Experimentally, NiO (Fm-3m) has a volume of 9.11 Å³/atom (diffraction). r²SCAN predicts that NiO in Fm-3m, cubic has a mean atomic volume of 9 Å³/atom. PBE+D3 predicts that Zr5Ge3 in P63/mcm, hexagonal has a mean atomic volume of 19 Å³/atom. As measured, Cs3Sb2Cl9 (P321) has a volume of 33.68 Å³/atom (diffraction). BEEF-vdW predicts that trigonal Cs3Sb2Cl9 in P321, trigonal has a mean atomic volume of 37 Å³/atom. When FeSi2 (Cmce) is measured, the volume is 12.54 Å³/atom (diffraction). r²SCAN gives FeSi2 in Cmce a mean atomic volume of 12 Å³/atom. In experiments on HoCoO3 (Pnma), the volume is 10.27 Å³/atom (diffraction). vdW-DF2 gives HoCoO3 in Pnma, orthorhombic a mean atomic volume of 11 Å³/atom. Experiment gives BiSbO4 (C2/c) a volume of 12.86 Å³/atom (293 K, diffraction). PBE0 predicts that kyawthuite (BiSbO4) in C2/c, monoclinic has a mean atomic volume of 13 Å³/atom. Experimentally, LiV3O8 (P21/m) has a volume of 11.48 Å³/atom (diffraction). rVV10 predicts that LiV3O8 in P21/m, monoclinic has a mean atomic volume of 11 Å³/atom. Experimentally, TiSe2 (P-3m1) has a volume of 21.80 Å³/atom (diffraction). GGA-PBE gives 1T-TiSe2 a mean atomic volume of 24 Å³/atom. Experimentally, BaMnO3 (P63/mmc) has a volume of 13.54 Å³/atom (diffraction). LAK gives BaMnO3 in P63mc a mean atomic volume of 14 Å³/atom. Experimentally, PbBr2 (Pnma) has a volume of 30.34 Å³/atom (diffraction). r²SCAN+D3 gives cotunnite-type PbBr2 a mean atomic volume of 31 Å³/atom. When AgPd(IO3)3 (P-1) is measured, the volume is 15.61 Å³/atom (173 K, diffraction). HSE gives AgPd(IO3)3 in P-1, triclinic (remark: it relaxed far from the starting structure) a mean atomic volume of 17 Å³/atom. In experiments on Ba2B10O17 (P-1), the volume is 10.64 Å³/atom (296 K, diffraction). r²SCAN+D3 gives Ba2B10O17 in P-1, triclinic a mean atomic volume of 11 Å³/atom. In experiments on K2O2 (Cmce), the volume is 19.10 Å³/atom (diffraction). HSE06+D3 gives K2O2 in Cmce a mean atomic volume of 18 Å³/atom. Experiment gives ScF3 (Pm-3m) a volume of 16.15 Å³/atom (300 K, diffraction). r²SCAN+rVV10 predicts that ScF3 in Pm-3m, cubic has a mean atomic volume of 16 Å³/atom. In experiments on LiZnN (F-43m), the volume is 9.67 Å³/atom (diffraction). r²SCAN+D3 gives Nowotny–Juza LiZnN a mean atomic volume of 9 Å³/atom. Experiment gives Cs (Im-3m) a volume of 111.66 Å³/atom (78 K, diffraction). PBE0 predicts that Cs-I has a mean atomic volume of 122 Å³/atom.